DFT results

With PBE+D3, we obtain for the Na6SbBi(11-20) surface (P-6m2) (13.6 Å thick film) a VBM depth below vacuum of 3.07 eV. Calculations on the (010) surface of LuScAlN3 (Imm2) (4.5 Å film) with DFT (LDA) yield a VBM depth below vacuum of 3.63 eV. Calculations on a slab model of the (110) surface of barium chloride (t ≈ 10 Å, outermost Ba atoms replaced with Ca) with PBEsol+D3(BJ) yield a VBM depth below vacuum of 6.56 eV. Calculations on the CdZnTe2(11-20) surface (P3m1) (8.8 Å thick film) with rev-vdW-DF2 yield a VBM depth below vacuum of 5.43 eV. Calculations on a (0 1 0)-oriented surface of brookite (titanium dioxide) (9.2 Å thick film) with DFT-PBEsol yield a VBM depth below vacuum of 7.92 eV. When TiO2 (anatase, I41/amd) is measured, the ionisation energy is 7.3 eV (valence band maximum relative to vacuum). Calculations on a slab model of the (001) surface of lead sulfide (t ≈ 15 Å, outermost Pb atoms replaced with Cd) with DFT-HSE06 yield a VBM depth below vacuum of 4.96 eV. With DFT-PBE, we obtain for a slab model of the (010) surface of CdHg2Te3 (approximately 14 Å thick, {110} in cubic notation, with selenium replacing the outermost tellurium) a VBM depth below vacuum of 5.12 eV. With WC, we obtain for the β-gallium nitride(1 1 0) surface (8.0 Å thick film) a VBM depth below vacuum of 5.80 eV. As measured, GaN (P63mc) has an ionisation energy of 7.5 eV (p-type; sum of electron affinity and band gap). With DFT-PBE, we obtain for the YScInN3(0 1 0) surface (Imm2) (4.7 Å thick film) a VBM depth below vacuum of 3.85 eV. Calculations on the aluminum phosphide(0001) surface (R-3m) (6.6 Å thick film) with revTPSS yield a VBM depth below vacuum of 5.61 eV. With DFT (LDA), we obtain for the theta-alumina(1 0 0) surface (C2/m) (11.6 Å thick film) a VBM depth below vacuum of 7.16 eV. Calculations on a slab model of the (0001) surface of silica (t ≈ 7 Å, outermost O atoms replaced with Se) with DFT-PBE yield a VBM depth below vacuum of 6.41 eV. Calculations on the cubic potassium antimonide(1 1 0) surface (Fm-3m) (17.4 Å thick film) with LAK yield a VBM depth below vacuum of 2.81 eV. In experiments on K3Sb (phase not stated), the ionisation energy is 2.6 eV (film, effective photoemission threshold of photocathode). Calculations on a sheet of CdSnS2 (R3m) (2 layers) with PBE+D3 (remark: doubtful) yield a VBM depth below vacuum of 4.75 eV. With RPBE, we obtain for the Ca2NI(11-20) surface (R-3m) (5.6 Å thick film) a VBM depth below vacuum of 3.02 eV. Calculations on a neutral Se vacancy (3-fold site) in a sheet of Bi2Se3 (35-atom cell) with HSEsol (remark: doubtful) yield a VBM depth below vacuum of 5.74 eV. Calculations on a free-standing 2D crystal of 3R-molybdenum ditelluride (3-layer slab) with DFT (LDA) (remark: doubtful) yield a VBM depth below vacuum of 4.97 eV. When MoTe2 (P63/mmc) is measured, the ionisation energy is 4.9 eV ((0001) face, photoemission). Calculations on a sheet of rhombohedral GeSe (R3m) (1 layer) with rev-vdW-DF2 (remark: doubtful) yield a VBM depth below vacuum of 5.76 eV. Measurements on GeSe (orthorhombic (GeS-type, Pnma)) find an ionisation energy of 5.47 eV (photoemission). Calculations on a free-standing 2D crystal of gamma-indium monoselenide (number of layers: 1) with DFT (LDA) yield a VBM depth below vacuum of 6.21 eV. With HSEsol, we obtain for the (11-20) surface of In2AsSb (P3m1) (9.1 Å film) a VBM depth below vacuum of 5.34 eV. With DFT-PBEsol, we obtain for a slab model of the (110) surface of lithium chloride (t ≈ 7 Å, outermost Li atoms replaced with Cu) a VBM depth below vacuum of 5.45 eV. Calculations on the ZnCd2Hg3S3Te3(0 1 0) surface (Cm) (6.5 Å thick film) with r2SCAN+rVV10 yield a VBM depth below vacuum of 5.58 eV. Calculations on the Zn5Se2Te3(11-20) surface (R3m) (4.3 Å thick film) with WC yield a VBM depth below vacuum of 5.60 eV. With DFT-PBEsol, we obtain for the InAl2P3(11-20) surface (P3m1) (4.0 Å thick film) a VBM depth below vacuum of 5.85 eV. Calculations on the hexagonal diamond silicon(10-10) surface (P6_3/mmc) (13.3 Å film with H-terminated surfaces) with DFT-PBE yield a VBM depth below vacuum of 4.53 eV. With vdW-DF2, we obtain for the BC8 tin(1 1 0) surface (5.6 Å film with H-terminated surfaces) a VBM depth below vacuum of 5.00 eV. With BLYP, we obtain for a free-standing 2D crystal of Pt4SeS7 (remark: doubtful) a VBM depth below vacuum of 6.11 eV. With DFT-HSE06, we obtain for a Cd dopant on an As site in a sheet of arsenic triiodide (1 of 8 replaced) a VBM depth below vacuum of 6.61 eV. Calculations on the InGa2SbAs2(11-20) surface (P3m1) (4.3 Å thick film) with DFT-r2SCAN yield a VBM depth below vacuum of 5.32 eV. Calculations on the Y2Sc3N5(1 0 0) surface (C2/m) (19.1 Å thick film) with DFT-PBE yield a VBM depth below vacuum of 3.06 eV. With RPBE+D3, we obtain for a sheet of 4H-SnSe2 (P63mc) (1 layer) a VBM depth below vacuum of 5.96 eV. Calculations on the zinc-blende gallium arsenide(1 1 0) surface (8.0 Å thick film) with DFT-PBEsol yield a VBM depth below vacuum of 4.99 eV. In experiments on it, the ionisation energy is 5.4 eV (single crystal, (110) face, cleaved surface, photoelectric yield spectra).